Calculated properties

Compound	Space group	Case	Theory	Remark	Result	experimental value
ordered Hf0.5Zr0.5SiO4	I-4m2	(001) biaxial strain, ε = -4.5%	HSE06@PBE	-	theoretical energy band gap 7.20 eV	-
K2PbSnCl6	P4/mmm	-	DFT-PBE	-	formation energy from the elements -1.43 eV per atom	-
wurtzite CuCl	P63mc	+0.8% uniaxial strain along [1-100]	r2SCAN+D3(BJ)	-	mean atomic volume 18.9 Å3/atom	unstrained CuCl (P63mc): volume = 21.25 Å³/atom (diffraction)
MnSe2	Pa-3	(001) biaxial strain, ε = +3%	r2SCAN+rVV10	not the ground state	total magnetic moment per atom 1.04 Bohr magnetons per atom	MnSe2 (P-3m1): saturation moment per atom = 1.3 μB (monolayer, film, approximate, MBE-grown on GaSe-seeded GaAs)
Ge2Ga2Se5	P-3m1	-	rev-vdW-DF2	-	mass density 5.675 g/cc; average distance from each atom to its closest neighbor 2.641 Å; cell length a 3.824 Å; length of lattice vector c 15.70 Å; mean distance between the Se site and its first-shell neighbors 2.720 Å	-
Tm2Y2Fe13B4	Cmmm	-	DFT-PBE	-	mean atomic volume 14.0 Å3/atom	-
ferroelectric LiNbO3	R3c	starting from the monoclinic Cc structure	DFT-PBE	-	mean atomic volume 10.9 Å3/atom	volume = 10.62 Å³/atom (293 K, diffraction)
Ga3PAsSb	P3m1	-	DFT-PBE	-	mass density 4.877 g/cc; average distance from each atom to its closest neighbor 2.468 Å; cell length a 4.122 Å; length of lattice vector c 10.11 Å; mean bond length between the Ga site and its 4 nearest neighbours 2.528 Å	-
ZrPtS4	P2/m	uniaxially strained by +1% along [010]	PBE+D3(BJ)	-	maximum first-shell bond length around sulfur 2.560 Å; ⟨ε_⊥⟩ -0.302 %	-
ordered MgSe0.25Te0.375S0.375	Pm	-	MACE-MPA-0 (machine-learned potential)	-	shear modulus (VRH average) 16.82 GPa; aggregate Young's modulus Y (VRH) 44.94 GPa; polycrystalline Poisson's ratio ν (Hill average) 0.336; longitudinal wave speed c_L in a polycrystal 4.717 km s⁻¹; polycrystalline transverse sound velocity 2.345 km s⁻¹; Debye temperature derived from elastic moduli 257.4 K	-
HfSnS2Se2	-	nanosheet, +3% in-plane biaxial strain	DFT-HSE06	-	conduction band minimum below the vacuum level 6.33 eV	-
ordered Zr0.5Ti0.5O2	Pmn21	(001) biaxial strain, ε = -0.5%	rigid-ion Morse (force field)	-	strain energy per atom 0.633 meV per atom; mean in-plane stress σ_∥ (positive = tensile) -1.747 GPa	-